Simulation summary

r²SCAN run on BeWN2 (space group P63mc, No. 186), (0001)-oriented surface (remark: may be polar) finished: surface energy = 2.38 J m-2
r²SCAN run on TaMn2 (space group Fd-3m, No. 227) finished: ΔHf = -0.05 eV/atom [experiment: TaMn2 (C14 Laves, MgZn2-type, P63/mmc): formation enthalpy -43.51 kJ/mol (high-temperature direct synthesis calorimetry)]
r²SCAN run on KNa11Rh6F36 (space group R3, No. 146), (0001)-oriented surface (remark: may be polar) finished: surface energy = 0.30 J m-2
r²SCAN run on Ni4Pt3 (space group R-3m, No. 166) finished: ΔHf = -0.03 eV/atom
r²SCAN run on Pd2PtAl6 (space group P-3m1, No. 164) finished: bulk modulus B = 127 GPa
r2SCANh run on La11AgTa4O28 (space group P2/m) finished: theoretical band gap with SOC = 1.57 eV, density = 7.21 g/cm^3, decomposition energy (negative if stable) = 49 meV per atom
r2SCAN+rVV10 run on CaMgCu2P2 (space group P-3m1, No. 164), (11-22)-oriented surface finished: surface energy = 1.14 J m-2
r²SCAN run on Hf5C4N (space group Immm, No. 71) finished: bulk modulus B = 253 GPa
r2SCAN+rVV10 run on NaCa2YTe4 (space group P2/m, No. 10) finished: bulk modulus B = 41 GPa
GGA-PBEsol run on CsLaOs4Si4 (space group P4/mmm, No. 123) finished: volume = 20.6 Å^3/atom
HSE06+D3 run on wurtzite BeS finished: volume = 13.8 Å^3/atom
HSE06 with spin-orbit coupling run on BaSnAs2 (space group I-42d, No. 122) finished: theoretical Eg = 0.87 eV